{"compound": "orthorhombic As2 Ca1 Fe4 O24 S4", "space_group": "#70", "method": "r2SCAN+rVV10", "density [g cm⁻³]": 3.68, "ΔE vs. competing phases [meV/atom]": 81, "E_coh [eV atom⁻¹]": 4.71}
{"compound": "cristobalite-type PON", "space_group": "#24", "method": "r2SCAN+rVV10", "E_form [eV atom⁻¹]": -1.3, "observed": "PON (alloy, I-42d): formation enthalpy = -371.7 kJ/mol, or -1.284 eV/atom (298 K, high-temperature solution calorimetry in sodium molybdate melt)"}